First-principles data

PBE+D3 run on rock-salt KBr (space group No. 225) finished: cell volume per atom = 35.4 Å^3/atom; vs experimental value: volume = 35.94 Å³/atom (diffraction)
HSE06+D3 run on β-tungsten oxide (W₁₀O₂₉) finished: W spin moment = 0.00 Bohr magnetons
AM05 run on AuCu3-type LuPt₃ finished: total magnetic moment per atom = 0.00 μB per atom
AM05 run on Ca₂CuO₃ (space group No. 71) finished: Cu spin moment = 0.00 Bohr magnetons; vs experimental value: ordered moment = 0.1 μB (for Cu, approximate value)
LDA run on cubic BaF₂ (remark: without LO-TO splitting) finished: top zone-centre optical mode = 256 cm^-1; vs experimental value: highest zone-centre phonon = 240.9 cm⁻¹ (fluorite, single crystal, 300 K, Raman spectroscopy)
optB86b-vdW run on IrSb₃ (space group No. 204) finished: a = 9.347 Å; vs experimental value: a = 9.25 Å (skutterudite)
HSE06 run on C15 HfZn₂ finished: Hf spin moment = 0.68 Bohr magnetons
HSE06 run on Fe₂MnGa (space group No. 225) finished: E_f = -0.04 eV/atom
HSEsol run on orthorhombic GeSe finished: E_f = -0.22 eV/atom; vs experimental value: formation enthalpy = -50.3 kJ/mol (298.15 K)
PBEsol run on SnP2S6 (space group R3) finished: calculated minimum vertical gap between the valence and conduction bands = 1.40 eV
PBEsol run on Li2MoO3(TeO3) (space group P21/c) finished: calculated minimum vertical gap between the valence and conduction bands = 2.96 eV
vdW-DF-cx run on Cr₇C₃ (space group No. 62) finished: a = 4.455 Å, unit-cell edge length b = 6.869 Å, c-axis lattice parameter = 11.967 Å; vs experimental value: a = 4.526, b = 7.01, c = 12.142 Å (diffraction, on the paper's own axes)
MS2 run on A15 Mo₃Si finished: E_f = -0.26 eV/atom; vs experimental value: formation enthalpy = -125.2 kJ/mol (single crystal, 298 K)
BEEF-vdW run on Nb₂CAs MAX phase finished: vL = 6.79 km s⁻¹, transverse sound speed cT = 3.91 km s⁻¹, θD = 527 K; vs experimental value: Debye temperature = 520 K (211 MAX phase, calorimetric)
CAM-B3LYP run on CsSbSe₂ (space group No. 14), structure relaxed with r2SCAN+rVV10 finished: calculated energy band gap = 4.42 eV
r²SCANh run on sinoite (Si₂ON₂) finished: second-order elastic constant C33 = 344 GPa, second-order elastic constant C44 = 147 GPa, second-order elastic constant C66 = 81.0 GPa
rev-vdW-DF2 run on magnesite (MgCO3) (space group R-3c) finished: second-order elastic constant C33 = 149 GPa, second-order elastic constant C44 = 55.6 GPa, second-order elastic constant C66 = 91.1 GPa; vs experimental value: C33 = 153.7 GPa (Brillouin spectroscopy), C44 = 54.8 GPa (magnesite), C66 = 93 GPa (Brillouin scattering)
PET-OMat, Reuss's bound at 300 K, on a structure that the potential relaxed and DFT didn't run on ZnTe (space group No. 216) finished: bulk modulus B = 41 GPa; vs experimental value: bulk modulus = 51 GPa (cubic ZnS type, mean cation polyhedral modulus, equals crystal's by symmetry)
vdW-DF-cx run on A15 Ti₃Ir (space group No. 223) finished: vL = 4.61 km s⁻¹, transverse sound speed cT = 1.13 km s⁻¹, θD = 153 K; vs experimental value: Debye temperature = 238 K (A15)
r²SCAN+rVV10 run on Bi₃FeMo₂O₁₂ (space group No. 15) finished: E_coh = 5.09 eV/atom
BLYP run on Cs₂ZnSn₃Se₈ (space group No. 19) (remark: it relaxed far from the starting structure) finished: a = 8.107 Å, unit-cell edge length b = 14.877 Å, c-axis lattice parameter = 19.608 Å; vs experimental value: a = 7.815, b = 12.653, c = 18.375 Å (293 K, diffraction, on the paper's own axes)
vdW-DF2 run on HgF (space group No. 139) finished: a = 3.878 Å, c-axis lattice parameter = 11.165 Å; vs experimental value: a = 3.673, c = 10.884 Å
vdW-DF-cx run on EuB₆ (space group No. 221) finished: second-order elastic constant C33 = 442 GPa, second-order elastic constant C44 = 61.7 GPa, second-order elastic constant C66 = 61.7 GPa; vs experimental value: C44 = 60 GPa (single crystal, 200 K, ultrasonic)
PBEsol run on beta-KBiSe₂ finished: E_f = -0.79 eV/atom